DFT results

| formula | symmetry | system | theory | remark | top optical phonon [cm-1] | experiment |
|---|---|---|---|---|---|---|
| monoclinic InSe | C2/m | +1.2% biaxial strain in the (001) plane | PBE+D3(BJ) | without LO-TO splitting | 206 | unstrained InSe (gamma (layered), R3m): highest zone-centre phonon = 227 cm⁻¹ (Raman) |